1. orthorhombic TaRuNiO6 in Cmmm: HSE calculated least direct gap 1.97 eV, density 7.44 g/cm³, energy above competing phases 23 meV/atom
2. rhombohedral MoLa2O6 in R-3: HSE calculated least direct gap 4.06 eV, calculated band gap with spin-orbit coupling 3.86 eV; vs expt.: MoLa2O6 (I-42m): band gap 3.65 eV (powder, absorption edge from reflection spectrum)
3. triclinic TiNpMgO6 in P-1: r²SCAN calculated least direct gap 1.53 eV
4. trigonal SrI2 in P-3m1: HSE calculated least direct gap 4.95 eV
5. Fe5ZrO8 in R3m: HSE calculated least direct gap 1.85 eV, density 5.25 g/cm³, energy above competing phases 50 meV/atom
6. rhombohedral Mg3TeO6 in R3: HSE calculated least direct gap 5.20 eV
7. tetragonal Al2Fe2Si3 in P4_2/n: r²SCAN calculated least direct gap 0.48 eV
8. monoclinic GaBi3Se6 in P2_1/m: r²SCAN+rVV10 calculated least direct gap 1.39 eV
9. monoclinic BiGaO5C in P2_1/c: r²SCAN+rVV10 calculated least direct gap 4.29 eV
10. orthorhombic Sn3Ga2Sr in Pmn2_1: r²SCAN calculated least direct gap 0.15 eV
11. VSe2 in Pa-3: HSE06+D3 calculated least direct gap 1.82 eV, density 5.98 g/cm³, energy above competing phases -70 meV/atom
12. orthorhombic Al2PdBaO5 in I2_12_12_1: r²SCAN calculated least direct gap 0.30 eV
13. Rb7InGe8Te12 in R3: HSE calculated least direct gap 1.92 eV, calculated band gap with spin-orbit coupling 1.79 eV
14. monoclinic CaMnO5As in C2/c: HSE calculated least direct gap 3.45 eV
15. tetragonal LiRbCl2 in P4_12_12: PBE0 calculated least direct gap 7.02 eV, density 2.36 g/cm³, energy above competing phases 32 meV/atom
16. CoInIrS4 in Imma: r²SCAN+rVV10 calculated least direct gap 0.38 eV
17. rhombohedral ThSrN2 in R-3m: HSE calculated least direct gap 1.90 eV
18. tetragonal CuCs2F6 in I4/mmm: HSE calculated least direct gap 2.18 eV
19. monoclinic RhSc2O5 in C2/c: HSE calculated least direct gap 1.76 eV, density 4.92 g/cm³
20. orthorhombic As2S5 in Fdd2: HSE calculated least direct gap 3.10 eV
21. FeSi3P5 in P1: r²SCAN+rVV10 calculated least direct gap 0.97 eV
22. monoclinic CrAl4Cu8GeO14 in Cm: r²SCAN calculated least direct gap 0.67 eV
23. cubic Cr2CaTe4 in Fd-3m: r²SCAN+rVV10 calculated least direct gap 1.06 eV
24. tetragonal Fe4Se5 in P4/n: r²SCAN+rVV10 calculated least direct gap 0.92 eV